First-principles data

Formula & Space group & Case & Theory & Result & observed \\
\hline
ordered Sn0.25Ge0.75O2 & Immm & Al(Ge) & r2SCAN, against HSE06's band edges & defect acceptor level above the valence band edge 0.86 eV; depth of the defect's deepest level from the nearer band edge 0.86 eV & - \\
tungsten phosphide WP4 & C2/c & - & DFT-r2SCAN & ρ 6.29 g/cm^3; cohesive energy of the solid 4.60 eV per atom; electronic density of states at the Fermi level N(EF) 0.08 per eV per atom & - \\
BiSb3Te6 & R-3m & - & r2SCAN+rVV10 & rigidity modulus 20 GPa; Young's modulus E 49 GPa & BiSb3Te6 (alloy, R-3m): shear modulus = 20 GPa (ultrasonic pulse-echo); Bi0.5Sb1.5Te3 (alloy, R-3m): Young's modulus = 40.1 GPa (polycrystal, mechanically alloyed, spark plasma sintered, nanoindentation) \\
CdAu2SnTe2Se2 & C2 & - & derived from a search for surface states (r2SCAN+rVV10) & fraction of the bulk semilocal band gap retained at the surface 93 % & - \\
CdAsP & I212121 & - & DFT-r2SCAN & rigidity modulus 25 GPa; Young's modulus E 64 GPa & - \\
Pd7In & I4/mmm & - & revTPSS & net spin moment 0.00 Bohr magnetons per atom & - \\
Ba3(PSe4)(PO4) & P-1 & - & G0W0 from r2SCAN, before the exciton & theoretical QP gap Eg (G₀W₀, no e–h interaction) 3.08 eV & - \\
LaY7O12 & C2/c & - & DFT-r2SCAN & compression modulus 145 GPa & - \\
V6SiC4 & P63/mmc & rich: C & DFT-r2SCAN & γ (most stable face and termination, C-rich limit) 2.48 J m-2; electron work function for the energetically most favorable surface orientation and termination in the carbon-rich limit 4.55 eV & - \\
lanthanum magnesium nickel germanide LaMgNi2Ge2 & P-3m1 & (01-12)-oriented surface & DFT-r2SCAN & ΔE_ads of undissociated NH3 at the r²SCAN level -0.99 eV & - \\
K2ZnGeO4 & Pca21 & - & DFT-HSE06 & theoretical VBM–CBM gap 4.82 eV & - \\
Ni2Pt3 intermetallic & I4/mmm & - & DFT-r2SCAN & rigidity modulus 99 GPa; Young's modulus E 262 GPa & - \\
rubidium manganese vanadium oxide Rb2MnV2O7 & P42/mnm & - & r2SCAN+U & compression modulus 37 GPa & - \\
Pb2Cu4CdZnS8 & P-42m & - & DFT-r2SCAN & theoretical VBM–CBM gap 0.00 eV & - \\
lutetium manganese sulfide Lu4MnS7 & C2/m & - & DFT-r2SCAN & ρ 6.41 g/cm^3; energy above the lowest-energy combination of other phases 55 meV/atom; cohesive energy of the solid 5.51 eV per atom & - \\
Ni5ZnGa2 intermetallic & Cmmm & (221)-oriented surface, no spin & DFT-r2SCAN & work function 4.87 eV & - \\
Y2ThCo intermetallic & Pnma & (031)-oriented surface, slab: large & RPBE & energy of carbon adsorption with the revised Perdew–Burke–Ernzerhof (RPBE) functional 0.73 eV; energy of oxygen adsorption with the revised Perdew–Burke–Ernzerhof (RPBE) functional -3.35 eV; ΔE_C* − ΔE_O* (RPBE) 4.082 eV & - \\
Ti2SiN(10-10) surface & P63/mmc & - & DFT-r2SCAN & work function 3.60 eV & - \\
BaCdBi2 intermetallic & I4/mmm & - & r2SCAN+rVV10 & ρ 8.27 g/cm^3; energy above the lowest-energy combination of other phases -16 meV/atom; cohesive energy of the solid 2.82 eV per atom; electronic density of states at the Fermi level N(EF) 0.16 per eV per atom & density = 8.27 g/cm³ (SrZnBi2 type, single crystal, X-ray density, X-ray diffraction) \\
magnesium zinc nickel oxide Mg24ZnNi7O32 & Pm-3m & - & r2SCAN+U & compression modulus 177 GPa & - \\
ZnGa4As4S & R3m & - & r2SCAN+rVV10 & ρ 5.11 g/cm^3; energy above the lowest-energy combination of other phases 24 meV/atom; cohesive energy of the solid 3.44 eV per atom & - \\
gadolinium bismuth aluminum oxide Gd8BiAl7O24 & P-1 & - & DFT-r2SCAN & compression modulus 191 GPa & - \\
tin oxide Sn2O3 & R-3 & - & DFT-r2SCAN & ρ 5.34 g/cm^3; energy above the lowest-energy combination of other phases 62 meV/atom; cohesive energy of the solid 4.63 eV per atom & - \\
Mn5Ga3 & Cmmm & - & DFT-r2SCAN & theoretical VBM–CBM gap 0.00 eV & - \\
Ge5Te6 & R-3m & (0001) surface & r2SCAN+rVV10 & work function 4.96 eV & - \\
Ga3Re(NO2)4(NO3)16 & P1 & - & r2SCAN+rVV10 & ρ 2.65 g/cm^3; energy above the lowest-energy combination of other phases 49 meV/atom; cohesive energy of the solid 3.84 eV per atom & - \\
perovskite YGaO3 & Pnma & - & DFT-HSE06 & theoretical smallest valence-to-conduction band separation at the same k-point 5.83 eV; ρ 6.27 g/cm^3; energy above the lowest-energy combination of other phases 45 meV/atom & - \\
Ti2GaC MAX phase & P63/mmc & (10-10) surface & the study of adsorption in HSE06+D4 (starting from r2SCAN's structures) & Cl* adsorption energy ΔE_ads (hybrid DFT, HSE06+D4) -2.411 eV & - \\
manganese arsenide Mn2As & P4/nmm & - & DFT-r2SCAN & ρ 6.52 g/cm^3; energy above the lowest-energy combination of other phases -3 meV/atom; cohesive energy of the solid 3.47 eV per atom; electronic density of states at the Fermi level N(EF) 0.42 per eV per atom & - \\
Mn5GeSi2 & Cmcm & - & r2SCAN+rVV10 & site magnetic moment (max.) 3.34 μ_B; magnetic polarization J 1.60 T; abs(P(EF)) 7 %; min(E_non-FM) − EFM 27 meV per magnetic atom & - \\
InGaS3 & Cmc21 & - & DFT-HSE06 & theoretical smallest valence-to-conduction band separation at the same k-point 2.77 eV; theoretical fundamental gap including spin–orbit effects 2.61 eV & InGaS3 (P61): band gap = 2.73 eV (imaging spectroscopic ellipsometry) \\
MnAu4 intermetallic & I4/m & - & DFT-r2SCAN & site magnetic moment (max.) 4.29 μ_B; magnetic polarization J 0.60 T; abs(P(EF)) 5 %; min(E_non-FM) − EFM 21 meV per magnetic atom & ordered moment = 4.15 μB (for Mn, ordered alloy), net moment = 0.82 μB/atom (at 4 K, by SQUID magnetometry, on a polycrystal) \\